| Formula | Space group | Case | Functional | Calculated E_gap [eV] | measured |
|---|---|---|---|---|---|
| Sb4Se5S | - | two-dimensional (2D) nanosheet | DFT (LDA) | 0.82 | - |
| orthorhombic tridymite (SiO2) | C2221 | (110) surface, 13.2 Å film | DFT-HSE06 | 3.21 | bulk SiO2 (amorphous): band gap 8.9 eV (approximate) |
| 4H-tin disulfide | P63mc | two-dimensional (2D) nanosheet, 2 layers thick | HSE06@PBE | 2.22 | bulk SnS2 (4-layer polytype, P63mc): band gap 2.22 eV (optical absorption) |
| In2GaAs3 | I-4m2 | (100) surface plane, 4.2 Å thin film | DFT-PBEsol | 1.14 | - |
| HfWO4 | P4/mmm | - | DFT (LDA) | 0.00 | - |
| hafnium oxide | - | (100)-oriented slab, thickness of about 8 Å, with substitution of the outermost O by Se | HSE06@PBE | 1.69 | - |
| HfSi2N4 | P21/m | - | GFN1-xTB (tight binding) | 1.36 | - |
| Sn2Sb2Se5 | Cm | (010) surface plane, 11.8 Å thin film | DFT-PBE | 0.94 | - |
| spinel CdIn2O4 | Fd-3m | - | HSE06@PBE | 2.45 | - |
| Al4GeO8 | C2/m | (001) surface plane, 7.6 Å thin film | LAK | 2.71 | - |
| GaAl2N3 | Imm2 | - | PBE+D3(BJ) | 3.27 | GaAl2N3 (alloy, P63mc): band gap 4.87 eV (film, optical transmittance and reflectance) |
| InGaSe2 | R3m | - | PBE+D3(BJ) | 0.36 | - |